Calculated properties

Task: estimate the r2SCAN result for MoZn3Ga3 (R3).
Answer: volume 15.5 Å³ per atom

Q: What does B3LYP give for NaLiMgAlBTe5 (C222_1)?
A: The volume is 30.6 Å³ per atom.

Task: estimate the r2SCAN result for cubic zinc selenide.
Answer: volume 22.8 Å³ per atom
Experiment gives it a volume of 22.76 Å³/atom (diffraction).

Q: What does r²SCAN+rVV10 give for TcGa2Sn (Cmce)?
A: The volume is 19.9 Å³ per atom.